Calculated properties

BEEF-vdW predicts that CdI2-type manganese dioxide (remark: without LO-TO splitting) has a highest phonon wavenumber at q = 0 (without LO–TO splitting) of 567 cm⁻¹. Measurements on MnO2 (lambda, delithiated spinel, Fd-3m) find a highest zone-centre phonon of 640 cm⁻¹ (powder, ex situ Raman mapping). r2SCAN meta-GGA gives Ni8LiCu3 (P-3m1) a volume of 10.8 Å³ per atom. r2SCAN meta-GGA gives Ag4Cd2InGa (Cmmm) (remark: doubtful: two programs disagree under PBEsol) a b lattice parameter of 7.674 angstrom. SevenNet-l3i5 (machine-learned potential) gives orthorhombic Cs<sub>3</sub>H<sub>2</sub>F (Immm, No. 71) ((001) in-plane biaxial strain of +0.75%) an E<sub>strained</sub> − E<sub>unstrained</sub> of 0.138 meV/atom and a mean in-plane stress σ<sub>∥</sub> (positive = tensile) of 0.087 GPa. GGA-PBEsol predicts that Mo2InGaO8 (Imm2) has a formation energy per atom of -1.81 eV atom⁻¹. PET-MAD-S 1.6 (machine-learned potential) predicts that rhombohedral ordered In<sub>0.8</sub>Al<sub>0.2</sub>As<sub>0.8</sub>Sb<sub>0.2</sub> (R3m, No. 160) (remark: without LO-TO splitting) has a highest phonon wavenumber at q = 0 (without LO–TO splitting) of 353 cm⁻¹. PET-OMat-S+D3(BJ) (machine-learned potential) predicts that trigonal Sn<sub>2</sub>SiS<sub>2</sub>Se<sub>4</sub> (P3m1, No. 156) (at 1 gigapascals) has a frequency of the lowest Γ-point optical mode (negative values denote imaginary frequencies) of 22.71 cm⁻¹. r2SCAN meta-GGA predicts that orthorhombic ordered Mg<sub>0.6</sub>Cd<sub>0.4</sub>O (Immm, No. 71) (lattice fixed to that of Mg<sub>3</sub>Zn<sub>2</sub>O<sub>5</sub>) has an average nearest-neighbour interatomic distance of 2.037 angstrom and a Cd-site bond length averaged over the 6 nearest neighbours of 2.226 angstrom.